compound	symmetry	system	method	volume [Å³ per atom]	lab value
V2Al5	P4/mbm	-1% uniaxial strain along [100]	GGA-PBEsol	15.4	-
Sc₂AlN₃	P-3m1	P-3m1 ordering, 17% unlike pairs	GGA-PBEsol	10.2	-
ScAlO3	R3c	-	WC	9.8	ScAlO3 (Pnma): volume = 9.30 Å³/atom (diffraction)
CoCu₂	Fm-3m	-	RPBE	14.7	-
tin disulfide	Fd-3m	-1% strain applied along the [110] axis	revTPSS	23.3	-
TaWN2	P-6	-	GGA-PBEsol	11.0	-
Sr6SiGeO2	Pmma	Pmma order with 67% unlike pairs	MACE-MPA-0 (machine-learned potential)	25.7	-
AgTaW₂	Cmm2	-	r²SCAN	16.7	-
rock-salt hafnium nitride	Fm-3m	under biaxial strain of +1.5% in the (001) plane	DFT-LDA	11.4	unstrained HfN (Fm-3m): volume = 11.53 Å³/atom (diffraction)
Pd7Se2	P21/c	-	PET-OMat-S (machine-learned potential)	16.1	volume = 15.45 Å³/atom (diffraction)
Si₂GeSn	Cm	-	DFT-LDA	23.4	-
beta-molybdenum disilicide	-	-	GGA-PBE	13.5	MoSi2 (I4/mmm): volume = 13.42 Å³/atom (diffraction)
Li₈Ca₃Co₄	Fm-3m	-	GGA-PBE	18.4	-
Cd₂SSe	P3m1	+0.75% strain applied along the [0001] axis	Stillinger-Weber (force field)	26.3	-
PZT 50/50	P4mm	+1.5% strain applied along the [100] axis	GGA-PBEsol	13.4	-
Ni₃Cu₃In₂	R3m	external pressure of 3 GPa	PET-OMat-S (machine-learned potential)	13.3	-